DFT results

1. W₂MoReS₈ in P3m1, No. 156, pressurized to 4 GPa: PBE+D3(BJ) a-axis lattice constant 3.109 Å, length of lattice vector c 23.23 Å, crystal density 7.737 g/cm^3, average nearest-neighbour interatomic distance 2.391 Å, shortest Mo–neighbor distance in the first coordination shell 2.386 Å, distance from Mo to its farthest first-shell neighbor 2.388 Å
2. Y₅Ni₂Bi in I4/mcm, No. 140: GGA-PBEsol a-axis lattice constant 7.599 Å, length of lattice vector c 13.34 Å, crystal density 6.647 g/cm^3, average nearest-neighbour interatomic distance 2.897 Å, shortest Ni–neighbor distance in the first coordination shell 2.808 Å, distance from Ni to its farthest first-shell neighbor 2.977 Å
3. FePtPdNi in Pmmm, No. 47, [010] axis strained uniaxially by -1%: GGA-PBEsol a-axis lattice constant 3.645 Å, b-axis lattice constant 3.758 Å, length of lattice vector c 3.822 Å, crystal density 13.20 g/cm^3, average nearest-neighbour interatomic distance 2.618 Å, shortest Pt–neighbor distance in the first coordination shell 2.618 Å
4. EuOs₄Sb₁₂ in Im3̄, No. 204: GGA-PBE a-axis lattice constant 9.433 Å, crystal density 9.393 g/cm^3, average nearest-neighbour interatomic distance 2.707 Å [measured: a = 9.325 Å (single crystal, 296 K, single-crystal X-ray diffraction)]
5. WMo2N3 in Cmc21, at 7.5 GPa: r²SCAN a-axis lattice constant 2.824 Å, b-axis lattice constant 14.71 Å, length of lattice vector c 5.693 Å, crystal density 11.74 g/cm^3, average nearest-neighbour interatomic distance 2.154 Å, shortest N–neighbor distance in the first coordination shell 2.142 Å
6. α-AlF₃: GGA-PBE a-axis lattice constant 5.063 Å, length of lattice vector c 12.62 Å, crystal density 2.987 g/cm^3, average nearest-neighbour interatomic distance 1.824 Å [measured: a = 4.92 Å (hexagonal), density 3.07 g/cm³ (288 to 298 K)]
7. K₂Na₂OBr₂ in I4/mmm, No. 139: GGA-PBEsol a-axis lattice constant 5.161 Å, length of lattice vector c 14.42 Å, crystal density 2.594 g/cm^3, average nearest-neighbour interatomic distance 2.487 Å
8. In2Ga5P7 in R3m, +4.5% uniaxial strain along [1-100]: GGA-PBEsol a-axis lattice constant 4.052 Å, length of lattice vector c 67.10 Å, crystal density 4.276 g/cm^3, average nearest-neighbour interatomic distance 2.379 Å, shortest In–neighbor distance in the first coordination shell 2.490 Å, distance from In to its farthest first-shell neighbor 2.540 Å
9. Sc₄CoP in P4/mcc, No. 124: GGA-PBE a-axis lattice constant 6.371 Å, length of lattice vector c 5.614 Å
10. half-Heusler LuNiSb in F-43m, +1.2% biaxial strain in the (111) plane: GGA-PBEsol a-axis lattice constant 6.217 Å, crystal density 9.829 g/cm^3, average nearest-neighbour interatomic distance 2.660 Å, shortest Ni–neighbor distance in the first coordination shell 2.656 Å, distance from Ni to its farthest first-shell neighbor 2.704 Å, (111) out-of-plane strain -0.820 % [measured: unstrained LuNiSb (F-43m): a = 6.226 Å (295 K, powder X-ray diffraction)]
11. Na₃Cr₂FeO₆ in C2/m, No. 12: PBE+U a-axis lattice constant 13.91 Å, b-axis lattice constant 3.047 Å, length of lattice vector c 6.434 Å, conventional unit cell angle β 107.9 degrees
12. BaSrTiPbO6 in Pmm2, +2.4% biaxial strain in the (001) plane: r²SCAN a-axis lattice constant 5.877 Å, b-axis lattice constant 5.912 Å, length of lattice vector c 4.167 Å, crystal density 6.607 g/cm^3, average nearest-neighbour interatomic distance 2.127 Å, shortest Ba–neighbor distance in the first coordination shell 2.877 Å
13. ZrSnGeSi₃N₈ in R3m, No. 160: r²SCAN a-axis lattice constant 5.827 Å, length of lattice vector c 14.71 Å, crystal density 5.513 g/cm^3, average nearest-neighbour interatomic distance 1.911 Å, shortest Ge–neighbor distance in the first coordination shell 1.869 Å, distance from Ge to its farthest first-shell neighbor 1.869 Å
14. B₂NP in R3m, No. 160, ε_biax = +0.75% in the (0001) plane: GGA-PBE a-axis lattice constant 2.936 Å, length of lattice vector c 14.44 Å, crystal density 3.077 g/cm^3, average nearest-neighbour interatomic distance 1.699 Å, shortest P–neighbor distance in the first coordination shell 1.863 Å, distance from P to its farthest first-shell neighbor 1.962 Å
15. SiGe in R3m, No. 160, ε_biax = -1% in the (112̄0) plane: GGA-PBEsol a-axis lattice constant 3.896 Å, length of lattice vector c 38.00 Å, crystal density 3.987 g/cm^3, average nearest-neighbour interatomic distance 2.367 Å, shortest Ge–neighbor distance in the first coordination shell 2.375 Å, distance from Ge to its farthest first-shell neighbor 2.439 Å
16. V3MoO6 in R3, +1.6% biaxial strain in the (0001) plane: r²SCAN (remark: doubtful) a-axis lattice constant 5.054 Å, length of lattice vector c 14.14 Å, crystal density 5.493 g/cm^3, average nearest-neighbour interatomic distance 1.982 Å, shortest O–neighbor distance in the first coordination shell 1.960 Å, distance from O to its farthest first-shell neighbor 2.127 Å
17. α-Sn, [111] axis strained uniaxially by +3%: GGA-PBEsol a-axis lattice constant 6.559 Å, crystal density 5.593 g/cm^3, average nearest-neighbour interatomic distance 2.834 Å, shortest Sn–neighbor distance in the first coordination shell 2.834 Å, distance from Sn to its farthest first-shell neighbor 2.861 Å, average transverse strain -0.683 % [measured: unstrained Sn (grey tin, Fd-3m): density 5.75 g/cm³ (293 K); unstrained Sn (α (grey, cubic), Fd-3m): a = 6.49 Å]
18. Cs₄MnCo₃F₁₂ in C2/m, No. 12: PBE+U a-axis lattice constant 10.88 Å, b-axis lattice constant 6.268 Å, length of lattice vector c 10.78 Å, conventional unit cell angle β 109.8 degrees
19. MgCdZn2S4 in P3m1, -1% biaxial strain in the (0001) plane: r²SCAN a-axis lattice constant 3.897 Å, length of lattice vector c 13.06 Å, crystal density 3.827 g/cm^3, average nearest-neighbour interatomic distance 2.368 Å, shortest Zn–neighbor distance in the first coordination shell 2.323 Å, distance from Zn to its farthest first-shell neighbor 2.372 Å
20. Mo4STe7 in Cm: rev-vdW-DF2 a-axis lattice constant 28.60 Å, b-axis lattice constant 3.486 Å, length of lattice vector c 6.031 Å, crystal density 7.396 g/cm^3, average nearest-neighbour interatomic distance 2.651 Å, conventional unit cell angle β 102.1 degrees
21. Lu2Bi2AsCl in P3m1, at 3 GPa: r2SCAN+D3(BJ) a-axis lattice constant 3.758 Å, length of lattice vector c 25.69 Å, crystal density 9.285 g/cm^3, average nearest-neighbour interatomic distance 2.902 Å, shortest Bi–neighbor distance in the first coordination shell 2.798 Å, distance from Bi to its farthest first-shell neighbor 3.758 Å
22. WReSe2Te2 in P3m1: rev-vdW-DF2 a-axis lattice constant 3.463 Å, length of lattice vector c 26.64 Å, crystal density 9.403 g/cm^3, average nearest-neighbour interatomic distance 2.617 Å
23. ZnSn₃ in P6₃/mmc, No. 194: GGA-PBEsol a-axis lattice constant 6.414 Å, length of lattice vector c 5.335 Å, crystal density 7.364 g/cm^3, average nearest-neighbour interatomic distance 3.161 Å
24. BaAl₂SnO₆ in P4/mmm, No. 123, pressurized to 12 GPa: GGA-PBEsol a-axis lattice constant 3.723 Å, length of lattice vector c 7.246 Å, crystal density 6.714 g/cm^3, average nearest-neighbour interatomic distance 1.972 Å, shortest Sn–neighbor distance in the first coordination shell 2.448 Å, distance from Sn to its farthest first-shell neighbor 2.632 Å
25. 4H-SiC in P6₃mc, No. 186, ε_biax = -1.6% in the (112̄0) plane: GGA-PBEsol a-axis lattice constant 3.051 Å, length of lattice vector c 9.933 Å, crystal density 3.288 g/cm^3, average nearest-neighbour interatomic distance 1.867 Å, shortest Si–neighbor distance in the first coordination shell 1.866 Å, distance from Si to its farthest first-shell neighbor 1.880 Å [measured: unstrained SiC (4H, P63mc): a = 3.07, c = 10.1 Å (300 K), density 3.21 g/cm³]
26. SnMoSe₄ in P3̄m1, No. 164, pressurized to 2 GPa: PBE+D3(BJ) a-axis lattice constant 3.477 Å, length of lattice vector c 24.28 Å, crystal density 6.931 g/cm^3, average nearest-neighbour interatomic distance 2.635 Å, shortest Mo–neighbor distance in the first coordination shell 2.568 Å, distance from Mo to its farthest first-shell neighbor 2.570 Å
27. VWSi₄ in C2/m, No. 12, [010] axis strained uniaxially by +3%: r²SCAN a-axis lattice constant 8.359 Å, b-axis lattice constant 3.271 Å, length of lattice vector c 6.235 Å, crystal density 7.287 g/cm^3, average nearest-neighbour interatomic distance 2.567 Å, shortest W–neighbor distance in the first coordination shell 2.610 Å
28. Gd₃In₂Cu₅Se₈ in Cm, No. 8: PBE+U a-axis lattice constant 14.42 Å, b-axis lattice constant 4.126 Å, length of lattice vector c 14.96 Å, conventional unit cell angle β 110.2 degrees
29. Ti2SiGe in Pmma, +4.5% biaxial strain in the (100) plane: GGA-PBEsol a-axis lattice constant 6.202 Å, b-axis lattice constant 3.648 Å, length of lattice vector c 6.275 Å, crystal density 4.596 g/cm^3, average nearest-neighbour interatomic distance 2.608 Å, shortest Ge–neighbor distance in the first coordination shell 2.608 Å
30. NbWMoS₆ in Cm, No. 8, ε_biax = +3% in the (010) plane: r2SCAN+D3(BJ) a-axis lattice constant 12.56 Å, b-axis lattice constant 3.208 Å, length of lattice vector c 9.882 Å, crystal density 5.439 g/cm^3, average nearest-neighbour interatomic distance 2.419 Å, shortest Mo–neighbor distance in the first coordination shell 2.413 Å
31. HgZnSSe in P3m1, No. 156, ε_biax = -4.5% in the (0001) plane: GGA-PBE a-axis lattice constant 3.934 Å, length of lattice vector c 28.34 Å, crystal density 6.593 g/cm^3, average nearest-neighbour interatomic distance 2.446 Å, shortest Zn–neighbor distance in the first coordination shell 2.325 Å, distance from Zn to its farthest first-shell neighbor 2.458 Å
32. VTaC₂ in P6̄, No. 174: GGA-PBEsol a-axis lattice constant 4.988 Å, length of lattice vector c 5.829 Å, crystal density 10.15 g/cm^3, average nearest-neighbour interatomic distance 2.059 Å, shortest V–neighbor distance in the first coordination shell 2.016 Å, distance from V to its farthest first-shell neighbor 2.091 Å